First-principles data

compound & space group & case & functional & remark & result & measured \\
\hline
Ge$_{3}$Si$_{3}$C$_{2}$ & No. 156 & - & TPSS & - & density of states within about 0.2 eV of the Fermi level 0.212 states/eV per atom & - \\
Ba$_{2}$BiPbN$_{6}$ & No. 12 & using the Ba$_{2}$BiPbO$_{6}$ cell parameters & DFT (PBE) & - & density of states within about 0.2 eV of the Fermi level 1.198 states/eV per atom & - \\
InAlPSb & Pmm2 & - & DFT (PBEsol) & - & density of states within about 0.2 eV of the Fermi level 0.366 states/eV per atom; mean Fermi velocity 9.432 10⁵ m/s & - \\
AlGa$_{3}$Bi$_{4}$ & No. 215 & using the AlGa$_{3}$Sb$_{4}$ cell parameters & DFT (PBE) & doubtful & density of states within about 0.2 eV of the Fermi level 0.036 states/eV per atom & - \\
HfNbO₆Pb₂ & P4/mmm & - & DFT (PBE) & - & density of states within about 0.2 eV of the Fermi level 0.385 states/eV per atom & - \\
CoNiGe$_{2}$Si$_{2}$ & No. 166 & sheared by +2.25% between the [1$\bar{1}$00] and [0001] axes & DFT (PBEsol) & - & density of states within about 0.2 eV of the Fermi level 0.207 states/eV per atom; energy relative to the unstrained cell 1.132 meV/atom; shear stress 1.212 GPa & - \\
La$_{2}$CoO$_{4}$ & No. 139 & +2.4% (001) biaxial strain, out-of-plane dimension fixed & DFT (PBEsol) & - & density of states within about 0.2 eV of the Fermi level 0.455 states/eV per atom; spin polarisation near the Fermi level -59.72 %; largest spin moment on one atom 1.527 μB; energy relative to the unstrained cell 15.30 meV/atom; mean in-plane stress, positive in tension 7.590 GPa & unstrained La2CoO4 (phase not stated): ordered moment 2.9 μB (single crystal, for Co, same in both magnetic phases, not corrected for zero-point reduction, neutron diffraction) \\
W & Fm-3m & - & DFT (PBEsol) & - & density of states within about 0.2 eV of the Fermi level 1.251 states/eV per atom; mean Fermi velocity 5.016 10⁵ m/s & - \\
PdPb$_{2}$ & No. 140 & - & DFT-LDA & - & density of states within about 0.2 eV of the Fermi level 0.503 states/eV per atom & - \\
W3GeSi5 & Fmm2 & - & WC & doubtful & density of states within about 0.2 eV of the Fermi level 0.109 states/eV per atom & - \\
tetragonal WSi2 & I4/mmm & -1.5% biaxial strain in the (001) plane & DFT (PBE) & - & density of states within about 0.2 eV of the Fermi level 0.101 states/eV per atom; energy relative to the unstrained cell 9.859 meV/atom; mean in-plane stress, positive in tension -7.884 GPa & - \\
Mo & - & relaxed from bcc & DFT (PBE) & - & density of states within about 0.2 eV of the Fermi level 0.627 states/eV per atom; mean Fermi velocity 7.723 10⁵ m/s & - \\
Cu2AgSn2 & P3m1 & - & DFT (PBEsol) & - & density of states within about 0.2 eV of the Fermi level 0.341 states/eV per atom & - \\
Co & No. 225 & - & RPBE & - & density of states within about 0.2 eV of the Fermi level 1.194 states/eV per atom; mean Fermi velocity 3.686 10⁵ m/s; spin polarisation near the Fermi level -73.95 %; largest spin moment on one atom 1.775 μB & Co (cubic close-packed (fcc), nanocrystalline, Fm-3m): ordered moment 1.8 μB (film, 21.6 nm, for Co, 300 K, SQUID magnetometry) \\
NiAs-type AlAs & No. 194 & - & BLYP & - & density of states within about 0.2 eV of the Fermi level 0.238 states/eV per atom; mean Fermi velocity 5.897 10⁵ m/s & - \\
RhP$_{4}$ & No. 71 & - & r2SCAN+rVV10 & - & density of states within about 0.2 eV of the Fermi level 0.286 states/eV per atom & - \\
RuCoSi$_{4}$ & No. 166 & - & PW91 & - & density of states within about 0.2 eV of the Fermi level 0.325 states/eV per atom & - \\
NaPtInPb & F-43m & - & SCAN & - & density of states within about 0.2 eV of the Fermi level 0.298 states/eV per atom; mean Fermi velocity 9.089 10⁵ m/s & - \\
GeSb$_{2}$Te$_{4}$ & No. 166 & (0001) in-plane biaxial strain of -1% & DFT (PBEsol) & doubtful & density of states within about 0.2 eV of the Fermi level 0.333 states/eV per atom & - \\
CsTiICl$_{2}$ & No. 123 & -2.25% [100] uniaxial strain & DFT (PBE) & - & density of states within about 0.2 eV of the Fermi level 0.674 states/eV per atom; spin polarisation near the Fermi level 100 %; largest spin moment on one atom 1.444 μB & - \\
TiMoCo & No. 46 & (100) in-plane biaxial strain of +1.2% & DFT (PBEsol) & - & density of states within about 0.2 eV of the Fermi level 1.060 states/eV per atom; energy relative to the unstrained cell 4.560 meV/atom; mean in-plane stress, positive in tension 4.301 GPa & - \\
cubic perovskite BaRuO$_{3}$ & No. 221 & - & PBE+rVV10L & - & density of states within about 0.2 eV of the Fermi level 0.537 states/eV per atom; spin polarisation near the Fermi level -0.51 %; largest spin moment on one atom 1.097 μB & - \\
AgAu$_{2}$Sn & No. 216 & - & RPBE & - & density of states within about 0.2 eV of the Fermi level 0.279 states/eV per atom; mean Fermi velocity 9.493 10⁵ m/s & - \\
Li$_{2}$SrGa$_{2}$ & No. 139 & (001) in-plane biaxial strain of +1% & DFT-LDA & - & density of states within about 0.2 eV of the Fermi level 0.316 states/eV per atom & - \\